Q: What does HSE06 hybrid DFT give for the (11-20) surface of SrBeSbH [P3m1] (8.4 Å film)?
A: The calculated E_g (direct) is 2.044 eV.

Task: estimate the HISS result for the ordered Cd0.4Zn0.6S0.8Se0.2 (100) surface [Imm2, no. 44] (5.9 Å film).
Answer: ionization energy 6.68 eV

Q: What does HSE12 give for a sheet of AuCoF6 [P-1] (2 layers)?
A: The maximum local spin moment is 3.278 μB.

Task: estimate the DFT (PBEsol) result for GeSi13 [R3m, no. 160].
Answer: formation energy per atom 0.01 eV atom⁻¹

Task: estimate the N12 result for a (100) slab of Y-Co-Zn compound Y2Co2Zn [Immm, no. 71] (6.1 Å film).
Answer: workfunction 3.20 eV

Measurements on bulk SiSbTe3 (R-3) find a band gap of 0.6 eV (powder, optical absorption edge).
Task: estimate the HSE12s result for a two-dimensional (2D) nanosheet of SiSbTe3 [R-3, no. 148] (1 layer).
Answer: calculated energy band gap 1.53 eV

Task: estimate the HSE06 hybrid DFT result for the Na_Ba defect (site 2 of 2) in Ba2HfSe4 (barium hafnium selenide) [P21/m, no. 11] (6.25% Na).
Answer: calculated largest gap near E_F 2.940 eV and calculated energy of the lowest unoccupied state relative to the highest occupied state 0.000 eV

Task: estimate the r2SCAN meta-GGA result for Li substituting for Hf (4-fold site) in Hf3Ge2 [P4/mbm] (1 in 18).
Answer: DOS within ~0.4 eV of E_F 0.532 states/eV per atom

Task: estimate the OFR2 result for the P_N defect in MnCN2 [R-3m, no. 166] (1 in 16).
Answer: total magnetization of the cell 0.000 μB and maximum local spin moment 4.390 μB

Q: What does DFT (PBEsol) give for a (10-10) slab of Ti-Co-Ga compound Ti2CoGa3 [P63/mmc, no. 194] (13.0 Å film)?
A: The DOS within ~0.2 eV of E_F is 0.932 states/eV per atom, the DOS spin polarization near E_F is -4.11 % and the maximum local spin moment is 0.561 μB.

Task: estimate the DFT (PBEsol) result for the neutral V_Ge defect (next to 2 C and 2 Si) in ordered Ge2.5Si4.5C [Pmm2, no. 25] (32-atom cell, from the pure elements).
Answer: ΔE_f 2.55 eV

Task: estimate the optB88-vdW result for the Ti-Ir-Pd compound Ti6IrPd [Pm-3, no. 200].
Answer: DOS within ~0.4 eV of E_F 1.395 states/eV per atom

Task: estimate the r2SCAN+D3(BJ)-ATM result for N substituting for O (next to 2 Ca and 3 In) in CaIn2O4 [Cmcm] (1 in 16) (remark: doubtful: it includes the strain energy of another functional's geometry).
Answer: energy of substitution 5.11 eV

Task: estimate the AM05 result for the Pd_Ni defect in Ti-Ni compound Ti2Ni [Fd-3m, no. 227] (1 in 8).
Answer: DOS within ~0.4 eV of E_F 1.444 states/eV per atom

Q: What does BLYP give for a (11-20) slab of RbCrSe2 (rubidium chromium selenide) [R3m, no. 160] (3.8 Å film)?
A: The maximum local spin moment is 3.208 μB.

Q: What does HSE06 hybrid DFT give for the In_Sn defect in CaSnF6 (calcium tin fluoride) [Fm-3m, no. 225] (1 in 4)?
A: The calculated largest gap near E_F is 7.173 eV, the calculated energy of the lowest unoccupied state relative to the highest occupied state is 0.677 eV, the total magnetization of the cell is 1 μB and the maximum local spin moment is 0.153 μB.

Q: What does HISS give for a sheet of CaBi2S4 [R-3m] (1 layer)?
A: The ionization energy is 7.31 eV.

Q: What does DFT (PBEsol) give for Cl substituting for O in SrLa2RuO6 [R-3] (1 in 24)?
A: The total magnetization of the cell is 7 μB and the maximum local spin moment is 1.189 μB.

Q: What does EAM (force field) give for a (11-20) slab of Co-Pd-Ni compound Co6PdNi [P3m1, no. 156] (5.0 Å film)?
A: The E_surf is 2.09 J m⁻².

Task: estimate the r2SCAN meta-GGA result for the Ba-Ag-Sn compound Ba5Ag2Sn [Fmmm, no. 69].
Answer: cell length a 12.79 angstrom, unit-cell parameter b 12.82 angstrom and lattice constant c 16.04 angstrom

Q: What does r2SCAN+D3(BJ) give for Zr2TiSnTe8 [P2/m]?
A: The mean atomic volume is 30.7 Å³ per atom.

Q: What does DFT (PBEsol) give for a (100) slab of CaYAgS3 (calcium yttrium silver sulfide) [P21/m, no. 11] (14.6 Å film)?
A: The ionization energy is 5.55 eV.

Q: What does DFT-LDA give for a neutral P vacancy (next to 2 B) in AlB2P2As [Cmc21] (72-atom cell, from the pure elements) (remark: doubtful: it includes the strain energy of another functional's geometry)?
A: The ΔE_f is 3.08 eV.

Task: estimate the r2SCAN meta-GGA result for a thin (100)-oriented layer of SrAl2Te4 (strontium aluminum telluride) (about 12 Å thick (on the ordered crystal's own axes), with S for the outermost Te).
Answer: ionization energy 5.70 eV

Q: What does r2SCAN meta-GGA give for the neutral V_Al defect (site 2 of 2) in Ti-Nb-Ru-Al compound Ti2NbRu6Al3 [C2/m, no. 12] (24-atom cell, from the pure elements)?
A: The ΔE_f is 5.22 eV.

Q: What does MACE-MPA-0 (machine-learned potential) give for MgY2CrB [P4/mmm]?
A: The compression modulus is 58 GPa.

Task: estimate the PET-OMat-S (machine-learned potential) result for the Pd-Au-Zn compound Pd4AuZn5 [P4/mmm, no. 123].
Answer: formation energy per atom -0.50 eV atom⁻¹

Q: What does r2SCAN+rVV10+SOC give for TaNb4Ti2C7 (tantalum niobium titanium carbide) [R-3m, no. 166]?
A: The DOS within ~0.4 eV of E_F is 0.305 states/eV per atom.

Task: estimate the r2SCAN meta-GGA result for the neutral Se_Pd defect (site 2 of 3) in Pd3AgSe6 (palladium silver selenide) [R3, no. 146] (40-atom cell).
Answer: DOS within ~0.4 eV of E_F 0.460 states/eV per atom

Task: estimate the r2SCAN meta-GGA result for a (001) film of Mg4Y3Cu2 (about 8 Å thick (on the ordered crystal's own axes), with La for the outermost Y) (remark: doubtful).
Answer: DOS within ~0.2 eV of E_F 0.599 states/eV per atom

Task: estimate the r2SCAN+D3(BJ) result for Zr2Ti3RuN6 (zirconium titanium ruthenium nitride) [C2/m, no. 12].
Answer: calculated energy band gap 0.00 eV

Task: estimate the r2SCAN+rVV10 result for Y2Ni4Ga3Si (yttrium nickel gallium silicide) [P-4m2, no. 115].
Answer: DOS within ~0.4 eV of E_F 0.587 states/eV per atom